LiEuCo4P4 [P4/mmm] by r2SCAN meta-GGA → cell volume per atom 14 Å3/atom
yttrium cobalt germanide (Y$_{12}$Co$_5$Ge) [Immm, no. 71] by r2SCAN meta-GGA → cell volume per atom 24 Å3/atom
zinc palladium oxide (Zn$_2$Pd$_3$O$_8$) [C2/m, no. 12] by r2SCAN meta-GGA → cell volume per atom 11 Å3/atom
intermetallic ScIrGa$_4$ [Cmcm, no. 63] by r2SCAN meta-GGA → cell volume per atom 17 Å3/atom
A15 PdV$_3$ by r2SCAN meta-GGA → cell volume per atom 14 Å3/atom [experimental value: volume 14.07 Å³/atom (diffraction)]
Sb$_2$Se [Cmm2, no. 35] by r2SCAN+rVV10 → cell volume per atom 28 Å3/atom
NaHP2O6 [C2/c] by r2SCAN meta-GGA → cell volume per atom 14 Å3/atom
intermetallic V$_2$Ir$_9$Cu [P4/mmm, no. 123] by r2SCAN meta-GGA → cell volume per atom 14 Å3/atom